{"formula": "Mg3Hg3Se5S", "sg": "Cm, No. 8", "case": "+1.5% equibiaxial strain in (001)", "xc": "HSE06@PBE", "calculated band gap [eV]": 1.06}
{"formula": "GaAl3N4", "sg": "Cc, No. 9", "xc": "SCAN", "remark": "doubtful: it includes the strain energy of another functional's geometry", "configurational energy (Pm ordering taken as zero) [meV per atom]": -0.130}
{"formula": "Mo6CaS8", "sg": "R-3, No. 148", "case": "+1.6% uniaxial deformation along [0001], cell otherwise fixed", "xc": "PBEsol", "average nearest-neighbor distance [angstrom]": 2.431, "distance from molybdenum to the closest atom in its first coordination shell [angstrom]": 2.391, "longest Mo–X distance (X = first-shell neighbor) [angstrom]": 2.755}
{"formula": "BaCaMn2Bi4", "sg": "P4mm, No. 99", "case": "+1% equibiaxial strain in (100)", "xc": "PBEsol", "remark": "not the ground state", "unit-cell parameter c [angstrom]": 11.11, "calculated density [g/cm3]": 8.108, "average nearest-neighbor distance [angstrom]": 3.058, "distance from calcium to the closest atom in its first coordination shell [angstrom]": 3.365, "longest Ca–X distance (X = first-shell neighbor) [angstrom]": 3.476, "out-of-plane strain normal to (100) [%]": -0.787}
{"formula": "C15 CaAl2", "case": "+3% equibiaxial strain in (001)", "xc": "PET-OMAD-S (machine-learned potential)", "atomic volume [A^3/atom]": 21.5, "expt.": "unstrained CaAl2 (Fd-3m): volume 21.49 Å³/atom (diffraction)"}
{"formula": "Ba", "sg": "Im-3m", "xc": "r²SCAN", "c44 [GPa]": 9.19, "ν (Hill average)": 0.215, "longitudinal sound speed in the polycrystalline material [km/s]": 2.177, "v_t (polycrystal) [km/s]": 1.312, "Debye temperature (elastic) [K]": 107.3, "expt.": "C44 9.5 GPa (single crystal), Poisson's ratio 0.28 (bcc), longitudinal speed of sound 2080 m/s, or 2.08 km/s (295 K), transverse speed of sound 1160 m/s (W type (bcc)), Debye temperature 110 K (bcc)"}
{"formula": "Ti3Co3Ge2Si", "sg": "P-62m, No. 189", "xc": "MACE-MPA-0 (machine-learned potential)", "remark": "without LO-TO splitting", "ω_max(Γ) [cm^-1]": 401}
{"formula": "Ta3Ga2", "sg": "P4/mbm", "xc": "optB88-vdW", "density of states N(E) averaged over approximately E_F ± 0.2 eV [states/eV per atom]": 0.344}
{"formula": "MgZn5Se6", "sg": "P3m1, No. 156", "case": "+1.6% equibiaxial strain in (10-10)", "xc": "LDA", "unit-cell parameter c [angstrom]": 19.95, "calculated density [g/cm3]": 5.032, "average nearest-neighbor distance [angstrom]": 2.437, "distance from selenium to the closest atom in its first coordination shell [angstrom]": 2.429, "longest Se–X distance (X = first-shell neighbor) [angstrom]": 2.589, "out-of-plane strain normal to (10-10) [%]": -1.383}
{"formula": "Li2Y", "sg": "Fd-3m", "xc": "PET-OMat-S (machine-learned potential)", "formation energy from the elements [eV per atom]": 0.11}
{"formula": "TiPtAl2", "sg": "Fm-3m, No. 225", "case": "+0.5% strain applied along the [110] axis", "xc": "EAM (force field)", "total energy per atom referenced to zero strain [meV per atom]": -5.479, "σ (uniaxial, tension positive) [GPa]": -6.713}
{"formula": "Ga2S2Se", "sg": "P-3m1, No. 164", "xc": "PBE+SOC", "density of states N(E) averaged over approximately E_F ± 0.2 eV [states/eV per atom]": 0.361}
{"formula": "Sn2SSe3", "sg": "P-3m1", "xc": "HSE06@PBE", "calculated band gap [eV]": 1.31}
{"formula": "Pb2GaSbO6", "sg": "P4/mmm, No. 123", "case": "+2% equibiaxial strain in (100)", "xc": "PBE", "total energy per atom referenced to zero strain [meV per atom]": 7.858, "direction-averaged in-plane stress σ_ip (positive for tension) [GPa]": 4.896}
{"formula": "Bi2Sb4Se6Te3", "case": "sheet, biaxial strain ε_∥ = +1.2%", "xc": "PBE", "calculated band gap [eV]": 0.67}
{"formula": "GeSi4C5", "sg": "I-4m2", "case": "+1.2% uniaxial strain along [110]", "xc": "r²SCAN+D3(BJ)", "total energy per atom referenced to zero strain [meV per atom]": 1.617, "σ (uniaxial, tension positive) [GPa]": 4.138}